Crystal  Symmetry  Case  Method  Remark  Result  experiment
Fe9PtPd2  P4/mmm  -  vdW-DF-C09  doubtful: it includes the strain energy of another functional's geometry  E_f 0.06 eV atom⁻¹  -
monoclinic KNaCr₂Se₄  C2/m, #12  collinear AFM, moments changing sign from one (001) plane to the next  optB86b-vdW+U  doubtful: it includes the strain energy of another functional's geometry  energy referenced to the state obtained from a ferromagnetic (FM) initial guess 66.69 meV per Cr atom  -
hexagonal WMoS₄  P-6m2, #187  -  MS2  -  conduction-band effective mass 0.56 m₀  -
hexagonal MgZnO₂  P-6m2, #187  uniaxial strain ∥ [0001]: -0.8%  revPBE+D3(BJ)  -  calculated bandgap energy 1.47 eV  MgZnO2 (alloy, P63mc): band gap 4.5 eV (film)
orthorhombic Pt₃Cd₃Ge₂  Pmm2, #25  constrained to the Pt₃Cd₃In₂ lattice  DFT (PBE)  doubtful  DOS within ~0.2 eV of EF 0.479 states/eV per atom  -
Ca2SbPO6  Fm-3m  at 12 GPa  DFT (PBE)  -  lowest zone-center optical phonon frequency (negative if imaginary) -224.6 1/cm  -
rhombohedral elemental antimony  -  (0001)-plane biaxial strain: -1.5%  DFT (PBEsol)  -  lattice strain perpendicular to the (0001) planes 1.768 %  -
rhombohedral TiSiC₂  R3m, #160  -  DFT (PBE)  -  bulk modulus B0 180 GPa  -